First-principles data

With mTASK, we obtain for ordered SnS$_{0.4}$Se$_{0.4}$Te$_{0.2}$ (R3m) a mean electron effective mass of 0.24 electron masses. With PBEsol, we obtain for CaGe2S3 (I4/mmm) a lowest optical phonon at the zone centre (negative if imaginary) of -110.8 cm⁻¹. With r2SCAN, we obtain for Pt$_{5}$CoAl$_{4}$ (P4/mmm) a volume of 14.2 Å³ per atom. Calculations on ordered In$_{0.25}$Al$_{0.75}$Sb$_{0.25}$As$_{0.75}$ (P3m1) with PET-OMat-S (machine-learned potential) (remark: without LO-TO splitting) yield a highest zone-center phonon frequency of 352 cm⁻¹. Calculations on Ti$_{2}$Pt$_{2}$InSb (I-42d) with HSE06 yield a calculated smallest direct gap of 1.307 eV. With AM05, we obtain for BaNbS$_{3}$ (Pm-3m) (under biaxial strain of +1.5% in the (001) plane) a density of states within about 0.2 eV of the Fermi level of 0.293 states/eV per atom, an energy relative to the unstrained cell of 4.965 meV/atom and a mean in-plane stress, positive in tension of 2.431 GPa. Calculations on Ba4MnCuSi6 (Fmm2) with r2SCAN (remark: not the ground state) yield a longitudinal speed of sound in a polycrystal of 4.940 km/s, a transverse speed of sound in a polycrystal of 3.019 km/s and an elastic Debye temperature of 335.2 K. With HSE06, we obtain for BeCN$_{2}$ (I-42d) (under biaxial strain of -0.75% in the (001) plane) a calculated smallest direct gap of 5.882 eV, a hole mass (harmonic mean over directions) of 1.648 m_e, an energy relative to the unstrained cell of 0.537 meV/atom and a mean in-plane stress, positive in tension of -0.942 GPa. Calculations on CaPt$_{6}$B$_{2}$ (P6/mmm) (at 3 GPa) with PET-OMAD-S (machine-learned potential) yield a volume of 15.8 Å³ per atom. With r2SCAN, we obtain for RbCrVCl$_{6}$ (P-31m) a formation energy of -1.72 eV per atom. With MACE-MPA-0 (machine-learned potential), we obtain for In$_{6}$AlSb$_{3}$As$_{4}$ (R3m) (remark: without LO-TO splitting) a highest zone-center phonon frequency of 184 cm⁻¹. With HSE06, we obtain for Ti$_{2}$WAl$_{2}$ (C2/m) (under biaxial strain of -1.2% in the (001) plane) a density of states within about 0.2 eV of the Fermi level of 0.438 states/eV per atom, an energy relative to the unstrained cell of 4.856 meV/atom and a mean in-plane stress, positive in tension of -3.655 GPa. With PBEsol, we obtain for ordered Hf$_{0.5}$Ti$_{0.5}$O$_{2}$ (P-42$_{1}$m) (under biaxial strain of -1.6% in the (001) plane) a lowest optical phonon at the zone centre (negative if imaginary) of 77.06 cm⁻¹, a mean electronic relative permittivity of 6.204, a long-wavelength refractive index (mean over directions) of 2.491 and a birefringence (extraordinary less ordinary index) of 0.124. Measurements on Hf0.5Ti0.5O2 (orthorhombic, Pbcn) find a refractive index of 2.08 (film, at 550 nm, as deposited, XPS Hf:Ti 0.48:0.52). With LDA, we obtain for Hf$_{2}$ZrMoO$_{8}$ (P-42m) (remark: doubtful: it includes the strain energy of another functional's geometry) a formation energy of -3.37 eV per atom. Calculations on TiPt$_{7}$ (Fm-3m) with optB86b-vdW yield a density of states within about 0.2 eV of the Fermi level of 1.063 states/eV per atom. Calculations on Ta3VC4 (Pm-3m) with MS2 yield a volume of 10.6 Å³ per atom. With PBEsol, we obtain for Zr$_{2}$VCu$_{3}$ (P4/mmm) a lowest optical phonon at the zone centre (negative if imaginary) of 86.65 cm⁻¹. With PBEsol0, we obtain for S (C2/c) a calculated smallest direct gap of 4.096 eV. With MACE-MPA-0 (machine-learned potential), we obtain for MnFe$_{9}$CoPt (I4/mmm) (I4/mmm site ordering, fraction of unlike pairs = 0%) a volume of 12.2 Å³ per atom. Calculations on CrZn$_{6}$Ga$_{6}$ (C2/m) with PBEsol yield a density of states within about 0.4 eV of the Fermi level of 0.412 states/eV per atom, a spin polarisation near the Fermi level of -7.93 % and a largest spin moment on one atom of 2.232 μB. With HSE06, we obtain for ScSb (P63/mmc) (started as wurtzite) a calculated band gap of 0.00 eV. With PBEsol, we obtain for WCuAl (Imma) (remark: without LO-TO splitting) a highest zone-center phonon frequency of 560 cm⁻¹. Calculations on Au5Cd (P-62m) with PBEsol yield a density of states within about 0.2 eV of the Fermi level of 0.280 states/eV per atom. With r2SCAN, we obtain for Cu$_{2}$GeSe$_{3}$ (Cc) a lattice constant a of 6.786 Å, a lattice constant b of 11.82 Å, a lattice constant c of 6.828 Å, a density of 5.606 g/cm³, a mean distance to the nearest neighbour of 2.385 Å and a β of the conventional cell of 109.2 °. As measured, Cu2GeSe3 (Cc) has a = 6.77, b = 11.862, c = 6.771 Å (single crystal, 293 K, single-crystal X-ray diffraction, on the paper's own axes). As measured, Cu2GeSe3 (tetragonal) has a density of 5.63 g/cm³ (X-ray density, X-ray diffraction).